Calculated properties

Compound	Space group	Case	Method	Remark	Result	expt.
As4 Te3	R3̄m	-	r2SCAN+rVV10	-	energy of formation 0.11 eV/atom	-
Ge7 Mg6 Ni8 Zn8	Fm3̄m	-	r²SCAN	-	energy of formation -0.16 eV/atom	-
Mn4Te3S	Cmcm	-	r2SCAN+rVV10	-	net moment 0.00 μB/atom	-
B3 H13 Mg2	R32	-	GGA-PBE	-	volume 15.7 Å³/atom	-
F1 I1 Yb1	P4/nmm	-	GGA-PBE	-	energy of formation -2.59 eV/atom	-
α-ZrNI	Pmmn	-	rev-vdW-DF2	-	energy of formation -1.51 eV/atom	-
NaBaH3	I4/mcm	gap: HSE06, wavelength: 589, thickness: 500	r2SCAN with independent particles and HSE06's gap, where absorption reaches 1 per μm	0.50 eV above the gap	photon energy at which absorption reaches 1 per μm 3.79 eV	-
Rb1 Te2 Y1	R3̄m	-	HSE	-	calculated band gap 2.07 eV	-
KLaO2	I41/amd	-	r²SCAN	-	density 4.82 g/cm³; energy above competing phases 80 meV/atom; cohesive energy 5.40 eV/atom	KLaO2 (α-NaFeO2 type, R-3m): density = 4.72 g/cm³ (X-ray density)
Eu1 Ga1 Ir1 Sn1	C2/m	-	DFT-LDA	-	largest atomic moment 6.61 μB; magnetisation 0.99 T; size of the spin polarisation at Fermi level 44 %; lead of parallel spins over the best other order 4 meV per magnetic atom	-
Tl2WO4	I-42d	-	GGA-PBE	-	energy of formation -1.65 eV/atom	Tl2WO4 (phase not stated): formation enthalpy = -1159 kJ/mol (298 K)
Au2 Ba3 O6	Pmmm	-	DD-r2SCANH with spin-orbit coupling	-	excess of the least direct gap over the band gap by DD-r2SCANH 0.32 eV	-
Cl2 Cr2 O1	Fddd	-	r2SCAN+U	-	largest atomic moment 3.06 μB; magnetisation 0.00 T; lead of parallel spins over the best other order -39 meV per magnetic atom	-
Au1 Gd1 Pd2	P4/mmm	-	r²SCAN	-	density 12.99 g/cm³; energy above competing phases -13 meV/atom; cohesive energy 4.73 eV/atom; states at Fermi level 0.18 per eV per atom	-
FeSeCl7	P1	-	r2SCAN+rVV10	-	volume 26.4 Å³/atom	volume = 27.82 Å³/atom (diffraction)
W3Mo2Se6Cl6	P31m	-	r2SCAN+rVV10	-	largest atomic moment 2.02 μB; magnetisation 0.19 T	-